Simulation summary

Q: What does DFT (LDA) give for In3GaSe3S3 in P1?
A: The cell volume per atom is 22.2 Å³/atom.

Task: estimate the r2SCAN+D3(BJ)-ATM result for ordered SnS1.5Se0.5 in Cm.
Answer: cell volume per atom 24.1 Å³/atom

Task: estimate the DFT (LDA) result for rutile vanadium dioxide.
Answer: cell volume per atom 9.3 Å³/atom
Experiment gives it a volume of 9.77 Å³/atom (diffraction).

Q: What does DFT-PBE give for Mg2Li3NiIn2 in P-4m2?
A: The cell volume per atom is 17.3 Å³/atom.

Task: estimate the DFT-PBE result for ferroelectric LiTaO3 in R3c.
Answer: cell volume per atom 10.8 Å³/atom
Experiment gives it a volume of 10.57 Å³/atom (293 K, diffraction).

Task: estimate the DFT-PBEsol result for Si3GeSn2 in Imm2.
Answer: cell volume per atom 24.7 Å³/atom

Task: estimate the MACE-MPA-0 (machine-learned potential) result for ordered ZnSe0.5Te0.5 in P2.
Answer: cell volume per atom 24.0 Å³/atom

Q: What does PBE+D3(BJ) give for BiSbTe3 in R3m?
A: The cell volume per atom is 32.3 Å³/atom.

Q: What does SevenNet-0 (machine-learned potential) give for LaAu2Si2 in I4/mmm?
A: The cell volume per atom is 19.9 Å³/atom.
Experiment gives LaAu2Si2 (I4/mmm) a volume of 19.15 Å³/atom (diffraction).

Q: What does DFT-PBE give for Ag6AsNO8 in P23?
A: The cell volume per atom is 14.2 Å³/atom.

Task: estimate the PBE+D3(BJ) result for HfTiN2Cl2 in P2_1/m.
Answer: cell volume per atom 17.9 Å³/atom

Task: estimate the MACE-MPA-0 (machine-learned potential) result for B2AsSb in P-4m2.
Answer: cell volume per atom 16.0 Å³/atom

Task: estimate the PET-OMat-S (machine-learned potential) result for ordered GaP0.4As0.6 in Imm2.
Answer: cell volume per atom 22.6 Å³/atom

Q: What does DFT-PBEsol give for Ag3Cu2Cl5 in C2/m?
A: The cell volume per atom is 21.2 Å³/atom.

Q: What does DFT-PBE give for La3Al2GaO9 in P-3m1?
A: The cell volume per atom is 11.4 Å³/atom.

Q: What does DFT-r2SCAN give for NiPdCo4S8 in F-43m?
A: The cell volume per atom is 14.9 Å³/atom.

Q: What does EAM (force field) give for Co2NiCu in I4/mmm?
A: The cell volume per atom is 11.2 Å³/atom.

Q: What does Stillinger-Weber (force field) give for Cd3ZnS2Se2 in Cm?
A: The cell volume per atom is 24.9 Å³/atom.

Task: estimate the PET-OMat-S (machine-learned potential) result for c-silicon.
Answer: cell volume per atom 20.4 Å³/atom
Measurements on Si (Fd-3m) find a volume of 20.02 Å³/atom (300 K, diffraction).

Q: What does DFT-PBE give for CsRbGeF6 in F-43m?
A: The cell volume per atom is 20.2 Å³/atom.

Q: What does DFT-PBEsol give for ferric oxide (Fe2O3) in R-3c?
A: The cell volume per atom is 8.4 Å³/atom.
In experiments on Fe2O3 (C2/c), the volume is 10.07 Å³/atom (293 K, diffraction).

Q: What does SCAN give for CaCo2S4 in Fd-3m?
A: The cell volume per atom is 18.4 Å³/atom.

Task: estimate the PET-OMAD-S (machine-learned potential) result for Cd2SSe in P3m1.
Answer: cell volume per atom 26.4 Å³/atom

Q: What does DFT-PBE give for alpha-Ga2O3 in R-3c?
A: The cell volume per atom is 10.1 Å³/atom.
Experimentally, Ga2O3 (C2/m) has a volume of 10.44 Å³/atom (273 K, diffraction).

Q: What does DFT-PBE give for HgZnSeTe in R3m?
A: The cell volume per atom is 30.1 Å³/atom.

Q: What does PET-MAD-S 1.6 (machine-learned potential) give for ordered Li0.5K0.5F in I-42d?
A: The cell volume per atom is 13.8 Å³/atom.

Q: What does DFT-PBEsol give for Ga2AlBN2P2 in Pm?
A: The cell volume per atom is 13.4 Å³/atom.

Q: What does DFT-PBEsol give for ordered HgTe0.25Se0.75 in P-43m?
A: The cell volume per atom is 30.4 Å³/atom.

Task: estimate the DFT-PBEsol result for Li2Sn5 in P4/mbm.
Answer: cell volume per atom 22.9 Å³/atom
When it is measured, the volume is 23.56 Å³/atom (diffraction).

Task: estimate the PET-OMat-S (machine-learned potential) result for LiFeO2 in R-3m.
Answer: cell volume per atom 8.7 Å³/atom

Q: What does DFT-PBE give for L12 MnPt3 in Pm-3m?
A: The cell volume per atom is 15.2 Å³/atom.
In the lab, MnPt3 (Pm-3m) shows a volume of 14.83 Å³/atom (diffraction).

Task: estimate the DFT-PBEsol result for MgZnCd4O6 in Cm.
Answer: cell volume per atom 14.6 Å³/atom